Compound & Space group & Case & Method & Remark & Volume [Å³ per atom] & lab value \\
\hline
C$_{10}$H$_4$As$_2$S$_2$ & P2$_1$/c & - & rVV10 & - & 12.6 & - \\
Mo1 Nb1 S6 W1 & P3m1 & uniaxially strained by -3% along [11$\bar{2}$0] & r2SCAN+D3(BJ) & - & 17.9 & - \\
Ru6 Si5 Ti1 & Cmmm & uniaxially strained by +1% along [010] & MACE-MPA-0 (machine-learned potential) & - & 12.9 & - \\
Al1 Ga2 N3 & P3m1 & - & DFT-HSE06 & - & 11.0 & - \\
V2Ni3Pd3 & Fmmm & - & DFT-PBEsol & - & 12.6 & - \\
Sc4CSeS2 & Fmmm & - & r2SCAN+D3(BJ)-ATM & - & 17.0 & - \\
Hf1 Sc3 Zn4 & P4/mmm & - & optPBE-vdW & - & 18.6 & - \\
Al5P2As3 & I-4m2 & at 2 GPa & DFT-HSE06 & - & 21.4 & - \\
MgSiO3 post-perovskite & Cmcm & -1.2% uniaxial strain along [100] & DFT-r2SCAN & - & 8.0 & unstrained MgSiO3 (Pbca): volume = 10.41 Å³/atom (diffraction) \\
Ti5Pt3Ni2Ge5 & C2 & at 15 GPa & DFT-PBEsol & - & 15.0 & - \\
S2 W1 & P$\bar{6}$m2 & - & PET-OMat-S+D3(BJ) (machine-learned potential) & - & 18.0 & S2 W1 (R3m): volume = 17.74 Å³/atom (diffraction) \\
As1 F3 & Ama2 & - & rev-vdW-DF2 & - & 16.1 & - \\
YPd5Al4 & P4/mmm & - & DFT-r2SCAN & - & 15.5 & - \\
Hf3 N6 Ta2 V1 & P3m1 & - & DFT-r2SCAN & doubtful & 10.7 & - \\
Fe1 La1 O3 & Imma & (001) biaxial strain, ε = +1.6% & DFT-PBEsol & doubtful & 11.3 & unstrained Fe1 La1 O3 (Pnma): volume = 12.14 Å³/atom (275 K, diffraction) \\
Co1 Fe4 Mn3 & P2/m & at 15 GPa & MACE-MPA-0 (machine-learned potential) & - & 10.2 & - \\
Hf2 In1 Sc4 Tl1 & P4/mmm & (001) biaxial strain, ε = +1.5% & PET-OMAD-S (machine-learned potential) & - & 22.4 & - \\
Y2ScFe9 & R-3m & - & SevenNet-0 (machine-learned potential) & - & 14.8 & - \\
O7 P4 Se1 & P$\bar{1}$ & at 2 GPa & rev-vdW-DF2 & - & 14.0 & - \\
La1 O4 Y2 & Cmcm & (001) biaxial strain, ε = +1.5% & MACE-MPA-0 (machine-learned potential) & - & 15.4 & - \\
Ag2 Al3 Cu1 & P3m1 & - & DFT-PBEsol & - & 15.4 & - \\
TaGe2 & P4/nmm & - & optB86b-vdW & - & 17.2 & TaGe2 (P6222): volume = 15.79 Å³/atom (diffraction) \\
Cl6 Na2 Os1 & R$\bar{3}$ & - & r2SCAN+rVV10 & doubtful & 23.4 & - \\
Au2 In3 Ni1 & P3m1 & - & SevenNet-l3i5 (machine-learned potential) & - & 21.6 & - \\
chalcopyrite AgAlSe$_2$ & - & uniaxially strained by -1.6% along [110] & WC & - & 24.0 & unstrained AgAlSe2 (I-42d): volume = 23.83 Å³/atom (diffraction) \\
Bi2 Mg1 Sn1 & I$\bar{4}$2d & at 3 GPa & TPSS & - & 35.5 & - \\
FePd4Ni4 & C2/m & -1% biaxial strain in the (100) plane & EAM (force field) & - & 12.8 & - \\
Ag2 Cu2 Rh3 & I4mm & - & DFT-PBEsol & - & 13.8 & - \\
Fe2 Si3 Ti1 & Cmmm & - & MS-B86bl & - & 13.9 & - \\
Au3 Bi1 In1 & P3m1 & (0001) biaxial strain, ε = +3% & PET-OMat-S (machine-learned potential) & - & 24.3 & - \\
Ir1 Mn1 & P4/mmm & - & rVV10 & - & 13.4 & volume = 13.53 Å³/atom (diffraction) \\
C$_8$H$_4$N$_2$ & P2$_1$/c & at 1.5 GPa & HSE06+D3 & - & 10.3 & C8H4N2 (P21/c) at ambient pressure: volume = 11.77 Å³/atom (293 K, diffraction) \\